Simulation summary

mTASK gives K₂AgIn₃Se₆ in C2/c (geometry from r2SCAN plus rVV10 nonlocal correlation) a theoretical band gap of 2.76 eV.
PBE0 gives Ba₂HgS₅ in Pnma a volume of 28.2 Å³ per atom. When Ba2HgS5 (Pnma) is measured, the volume is 27.67 Å³/atom (293 K, diffraction).